Ti2CuSi2 [C2/m], (001) surface / r²SCAN / E_vac − E_F: 4.84 eV
ScPtP [P6̄m2] / r²SCAN / D_calc: 8.84 g/cm3 / formation energy with respect to competing phases: 18 meV per atom / cohesive energy of the solid: 5.70 eV per atom / total density of states (TDOS) at E_F: 0.37 per eV per atom
Ca₈Mg₈(AsO₄)₇(SeO₄)F₈ [C2], (201)-oriented surface / r²SCAN / surface energy per unit area: 0.70 J m-2
Li₄Ni₃Ti₅O₁₆ [Cm], (010)-oriented surface / r2SCAN+U+rVV10 / surface energy per unit area: 1.44 J m-2
calcium bismuth tantalate [Cmc2₁] / r2SCAN+rVV10 / volume per atom: 13.1 A^3/atom [measured: volume 13.21 Å³/atom (diffraction)]
Tl2AsSe [P4/mmm], (110) surface / r²SCAN / E_vac − E_F: 4.73 eV
Zn16ZrTi7O32 [C2/m] / r2SCANh / volume per atom: 10.8 A^3/atom
Bi₂SbSe₃ [P3̄m1] / r2SCAN+rVV10 / G: 20 GPa / tensile modulus: 51 GPa
BaZr(AsO₄)₂ [C2/m] / r2SCAN+rVV10 / total magnetic moment per atom: 0.00 Bohr magnetons per atom
BaZnO2 [P3121] / HSE06 / computed electronic band gap: 3.93 eV
SrBiO₃ [P2₁/c] / r2SCAN+rVV10 / D_calc: 7.47 g/cm3 / formation energy with respect to competing phases: -11 meV per atom / cohesive energy of the solid: 4.67 eV per atom
SiBr2Cl2 [P21/c] / r2SCAN+rVV10 / volume per atom: 30.6 A^3/atom
BaZnGaF₇ [P2₁/c] / r²SCAN / total magnetic moment per atom: 0.00 Bohr magnetons per atom
CdZn3Te4 [P-43m], interstitial Na / r2SCAN+rVV10 (remark: may include the filling of a band) / E_b of one added Na atom: -0.72 eV / single-Na insertion potential: -0.72 V
Cd₄TeSe₃ [I4̄2m], carriers: holes / HSE06 with spin-orbit coupling where it matters, at 300 K / hole density-of-states effective mass (HSE06): 1.02 mₑ
Rb₅DyO₄ [Pmmn] / r²SCAN / D_calc: 4.32 g/cm3 / formation energy with respect to competing phases: 4 meV per atom